Calculated properties

At the DFT (PBE) level, tetragonal perovskite HfSrO3 (-1.6% biaxial strain in the (001) plane) shows a mean atomic volume of 13.6 Å³ per atom.
According to revPBE, rock-salt VN [Fm-3m] (on the lattice of TiN) (remark: doubtful: the cell's symmetry or starting geometry may have kept it from a lower structure) has an average DOS within approximately ±0.2 eV of the Fermi level of 1.017 states/eV per atom, a Fermi velocity averaged over the Fermi surface of 3.768 10⁵ m/s, a Voigt–Reuss–Hill shear modulus of 114.7 GPa, a modulus of elasticity (Hill average) of 287.9 GPa, an elastic tensor component C11 of 349.6 GPa and an elastic tensor component C12 of 119.8 GPa. In experiments on VN (Fm-3m), the C11 is 533 GPa (film, line-focus acoustic microscopy) and the C12 is 135 GPa (film, line-focus acoustic microscopy). In experiments on unstrained VN (NaCl type, Fm-3m), the shear modulus is 142 GPa. In experiments on unstrained VN (cubic, Fm-3m), the Young's modulus is 380 GPa (298 K).
At the DFT (PBE) level, BeCd3Se2Te2 [P3m1] shows a mean atomic volume of 29.3 Å³ per atom.
At the PBE+U level, TaVSe5 [I4mm] shows a net spin moment of 0.18 μB/atom.
According to DFT (PBE), Ga7P2As5 [R3m] (on the lattice of In7P2As5) has a computed energy band gap of 0.00 eV.
According to DFT-LDA, NiLi6Cl8 [Fm-3m] has a mean atomic volume of 16.1 Å³ per atom.
At the MACE-MPA-0 (machine-learned potential) level, SnPtCoAu [F-43m] shows an elastic tensor component C11 of 108.7 GPa, an elastic tensor component C12 of 148.6 GPa and an elastic tensor component C44 of 21.43 GPa.
According to DFT (PBE), cubic ZrBaO3 [Pm-3m] has a mean atomic volume of 15.1 Å³ per atom. Measurements on it find a volume of 14.73 Å³/atom (diffraction).
At the MACE-MPA-0 (machine-learned potential) level, Zr2TiS6 [Immm] (remark: doubtful: it relaxed to a cell whose proportions differ from the given one's by over 8%) shows a formation energy per atom of -1.17 eV atom⁻¹.
At the MS2 level, a two-dimensional (2D) nanosheet of InSe (+1.5% biaxial strain in its plane) shows a computed energy band gap of 1.77 eV.
According to PET-MAD-S 1.6 (machine-learned potential), PbAs2S4 [Pnma] (-0.75% uniaxial strain along [001]) has a mean atomic volume of 23.8 Å³ per atom. Measurements on unstrained PbAs2S4 (Pnma) find a volume of 23.16 Å³/atom (diffraction).
At the PBEsol0 level, HgCdCl4 [C2/m] shows a computed energy band gap of 3.92 eV.